First-principles data

- LiAcPb2Se4 (I4/mmm): WC calculated band gap 0.73 eV
- BeZnSeTe (R3m): HSE06 hybrid DFT calculated band gap 2.42 eV
- Cu3SbSe4 (P-43m): HSE06 hybrid DFT calculated band gap 0.00 eV [expt.: Cu3SbSe4 (I-42m): band gap = 0.31 eV (298 K)]
- Rb2AuAgSe2 (C2/m): DD-r²SCANH calculated band gap 3.26 eV
- Pb3Sn2ZnTe6 (C2/m): HSE06 hybrid DFT calculated band gap 0.51 eV
- ordered MgSe0.5Te0.5 (P3m1): HSE06 hybrid DFT calculated band gap 2.63 eV
- BaMgAsH (P4/nmm): HSE06 hybrid DFT calculated band gap 1.99 eV
- As2S2Se (R3m), on the lattice of Sb2S2Se: rev-vdW-DF2 calculated band gap 0.23 eV [expt.: unstrained As2S2Se (amorphous): optical gap = 1.79 eV (298 K, glass; edge at 15% transmission, 0.178 cm thick (absorption about 8 cm-1), optical transmission)]
- rock-salt ZrN: r²SCAN-L calculated band gap 0.00 eV [expt.: band gap = 0 eV (a metal, no gap)]
- Ba2SrCu3O6 (C2/m), +2.4% biaxial strain in the (100) plane: HSE06 hybrid DFT calculated band gap 0.00 eV
- Ga3BN4 (P63mc): TASK calculated band gap 3.47 eV
- Sr2CuO3 (Immm), +2.4% biaxial strain in the (001) plane, other dimensions held: HSE12 calculated band gap 0.00 eV [expt.: unstrained Sr2CuO3 (single-chain cuprate, Immm): band gap = 1.5 eV]
- YAl2Si2 (C2/m): LDA (VWN) calculated band gap 0.00 eV [expt.: YAl2Si2 (CaAl2Si2 type, P-3m1): band gap = 0 eV (a metal, no gap)]
- Cd2ZnSe3 (Cc): evGW0@PBEsol calculated band gap 1.51 eV [expt.: Cd2ZnSe3 (alloy, P63mc): band gap = 1.99 eV (295 K, photoluminescence)]
- NaCdSb (P4/nmm): r²SCAN+rVV10 calculated band gap 0.43 eV
- LiCa4P3N6 (Im-3m): HSE06 hybrid DFT calculated band gap 0.00 eV
- LiZrPtGa (F-43m): GW (G₀W₀@PBEsol) calculated band gap 1.68 eV
- Cd3MgS3Te (R3m): evGW0@r²SCAN calculated band gap 2.22 eV
- MgCdSi2As4 (I-4): DFT (PBEsol) calculated band gap 1.11 eV
- Sr2CdSb2 (Cmc21), -1% uniaxial strain along [001]: r2SCAN meta-GGA calculated band gap 1.02 eV
- rock-salt CaO (Fm-3m), +1.5% uniaxial strain along [110]: DFT (PBEsol) calculated band gap 3.51 eV [expt.: unstrained CaO (Fm-3m): band gap = 7.0 eV]
- Ga4AsPSb2 (I-4): B3LYP calculated band gap 0.98 eV
- scheelite-type ZrSiO4: LAK calculated band gap 4.84 eV [expt.: ZrSiO4 (phase not stated): band gap = 6.5 eV (approximate)]
- Te4Sb3AsCl4 (Cm): DD-RSH-CAM calculated band gap 1.12 eV
- Na2HfWO6 (R-3): MS1 calculated band gap 2.68 eV
- ZrTi2Se6 (P-3m1), -1.2% uniaxial strain along [1-100]: r²SCAN+D3(BJ) calculated band gap 0.00 eV
- stannite Cu2ZnSnS4: AK13 calculated band gap 0.68 eV
- CsRbCa2AsSb (P4mm): DD-RSH-CAM calculated band gap 2.52 eV
- Al4NP3 (Amm2), at 4 GPa: DFT (PBEsol) calculated band gap 0.00 eV
- In4Se3S (R3m): r²SCAN+D4 calculated band gap 0.93 eV
- C2F4 (P21/c), at 4 GPa: PBEsol+D3(BJ) calculated band gap 5.04 eV
- Al3PSb2 (I-4m2), -3% biaxial strain in the (001) plane: TASK calculated band gap 1.53 eV